With r2SCAN, we obtain for wurtzite AlN [#186] (uniaxial strain ε = +0.5% along [0001]) (remark: without LO-TO splitting) a maximum zone-center phonon frequency (no LO-TO splitting) of 736 cm^-1. In the lab, AlN (F-43m) shows a highest zone-centre phonon of 646 cm⁻¹ (film, infrared spectroscopic ellipsometry).
With MACE-MPA-0 (machine-learned potential), we obtain for Y3CoNi2 [P4/mmm] (remark: without LO-TO splitting) a maximum zone-center phonon frequency (no LO-TO splitting) of 163 cm^-1.
With r2SCAN, we obtain for In2GaAlN4 [R3m] (remark: without LO-TO splitting) a maximum zone-center phonon frequency (no LO-TO splitting) of 785 cm^-1.
Calculations on the tin hafnium oxide SnHf₄O₉ [#5] with MACE-MPA-0 (machine-learned potential) (remark: without LO-TO splitting) yield a maximum zone-center phonon frequency (no LO-TO splitting) of 787 cm^-1.
With PET-OMat-S (machine-learned potential), we obtain for Sn₄HgPbS₂Te₄ [#8] (remark: without LO-TO splitting) a maximum zone-center phonon frequency (no LO-TO splitting) of 229 cm^-1.
Calculations on TaRh2In [Fm-3m] with r2SCAN (remark: without LO-TO splitting) yield a maximum zone-center phonon frequency (no LO-TO splitting) of 184 cm^-1.
With LDA, we obtain for Sn₂SiSe₆ [#148] (remark: without LO-TO splitting) a maximum zone-center phonon frequency (no LO-TO splitting) of 361 cm^-1.
Calculations on stolzite (PbWO₄) with PBEsol (remark: without LO-TO splitting) yield a maximum zone-center phonon frequency (no LO-TO splitting) of 899 cm^-1. In experiments on PbWO4 (I41/a), the highest zone-centre phonon is 906 cm⁻¹ (scheelite, 300 K, Raman scattering).
Calculations on the cesium gold iodide Cs₃AuI₂ [#139] (lattice parameters set to Rb₃AuI₂ values) with LDA (remark: without LO-TO splitting) yield a maximum zone-center phonon frequency (no LO-TO splitting) of 108 cm^-1.
Calculations on the silver indium gallium telluride Ag₂InGaTe₄ [#121] with PBEsol (remark: without LO-TO splitting) yield a maximum zone-center phonon frequency (no LO-TO splitting) of 206 cm^-1.
Calculations on intermetallic Ti₃Ru₄Ir [#166] with PBEsol (remark: without LO-TO splitting) yield a maximum zone-center phonon frequency (no LO-TO splitting) of 303 cm^-1.
With PET-MAD-S 1.6+D3(BJ) (machine-learned potential), we obtain for Ga₇As₆Sb [#119] (remark: without LO-TO splitting) a maximum zone-center phonon frequency (no LO-TO splitting) of 281 cm^-1.
Calculations on the cadmium zinc indium oxide CdZnIn₄O₈ [#160] ((0001) biaxial strain, ε = -0.8%) with r2SCAN (remark: without LO-TO splitting) yield a maximum zone-center phonon frequency (no LO-TO splitting) of 642 cm^-1.
Calculations on Sc₆ZnGeN₈ [#111] with PBEsol (remark: without LO-TO splitting) yield a maximum zone-center phonon frequency (no LO-TO splitting) of 686 cm^-1.
With PBEsol, we obtain for zinc-blende GaN (biaxially strained by +2.4% in the (110) plane, cell otherwise fixed) (remark: without LO-TO splitting) a maximum zone-center phonon frequency (no LO-TO splitting) of 506 cm^-1. Experimentally, unstrained GaN (F-43m) has a highest zone-centre phonon of 552 cm⁻¹.
Calculations on the lead cadmium tin antimonide PbCdSn₂Sb₄ [#82] ((001) biaxial strain, ε = -0.8%) with PET-OMat-S (machine-learned potential) (remark: without LO-TO splitting) yield a maximum zone-center phonon frequency (no LO-TO splitting) of 155 cm^-1.
With r2SCAN, we obtain for Sr₂CuO₂Cl [#166] (remark: without LO-TO splitting) a maximum zone-center phonon frequency (no LO-TO splitting) of 655 cm^-1.
Calculations on wolframite InTaO₄ (uniaxial strain ε = +0.5% along [010]) with r2SCAN (remark: without LO-TO splitting) yield a maximum zone-center phonon frequency (no LO-TO splitting) of 819 cm^-1. Experiment gives unstrained InTaO4 (P2/c) a highest zone-centre phonon of 829 cm⁻¹ (powder, Raman scattering).
Calculations on the lanthanum silver mercury silicide LaAg₂HgSi [#107] with HSE06 (remark: without LO-TO splitting) yield a maximum zone-center phonon frequency (no LO-TO splitting) of 276 cm^-1.
Calculations on the calcium magnesium palladium silicide CaMgPd₂Si₂ [#164] with GAM (remark: without LO-TO splitting) yield a maximum zone-center phonon frequency (no LO-TO splitting) of 329 cm^-1.
With optB88-vdW, we obtain for antiperovskite Sc3InN [Pm-3m] (-3.6% uniaxial strain along [110]) (remark: without LO-TO splitting) a maximum zone-center phonon frequency (no LO-TO splitting) of 512 cm^-1.
With r2SCAN, we obtain for intermetallic ScZrBi [#139] (remark: without LO-TO splitting) a maximum zone-center phonon frequency (no LO-TO splitting) of 222 cm^-1.
With r2SCAN, we obtain for the rubidium palladium oxide Rb₂PdO₂ [#36] (remark: without LO-TO splitting) a maximum zone-center phonon frequency (no LO-TO splitting) of 523 cm^-1.
Calculations on Ba3Au2Zn2As4 [P-3m1] (+1.5% uniaxial strain along [1-100]) with PBEsol (remark: without LO-TO splitting) yield a maximum zone-center phonon frequency (no LO-TO splitting) of 196 cm^-1.
Calculations on orthorhombic WP with HSE06 (remark: without LO-TO splitting) yield a maximum zone-center phonon frequency (no LO-TO splitting) of 439 cm^-1.
Calculations on the tin titanium sulfide Sn₂TiS₆ [#12] (lattice parameters set to Sn₂TiSe₆ values) with rVV10 (remark: without LO-TO splitting) yield a maximum zone-center phonon frequency (no LO-TO splitting) of 280 cm^-1.
With PBEsol, we obtain for ZrTi2PtO [I4/mcm] (remark: without LO-TO splitting) a maximum zone-center phonon frequency (no LO-TO splitting) of 568 cm^-1.
Calculations on intermetallic W₅Mo₃ [#6] with PBEsol (remark: without LO-TO splitting) yield a maximum zone-center phonon frequency (no LO-TO splitting) of 278 cm^-1.
With PBEsol, we obtain for the titanium telluride TiTe [#187] (remark: without LO-TO splitting) a maximum zone-center phonon frequency (no LO-TO splitting) of 253 cm^-1.
With HSE06, we obtain for In₂Al₃As₂Sb₃ [#160] ((0001) biaxial strain, ε = -1.5%) (remark: without LO-TO splitting) a maximum zone-center phonon frequency (no LO-TO splitting) of 367 cm^-1.
With HSE06, we obtain for hcp Cd [#194] (uniaxial strain ε = -2.25% along [11-20]) (remark: without LO-TO splitting) a maximum zone-center phonon frequency (no LO-TO splitting) of 95 cm^-1.
With r2SCAN, we obtain for 2H-YCuO₂ (remark: without LO-TO splitting) a maximum zone-center phonon frequency (no LO-TO splitting) of 733 cm^-1.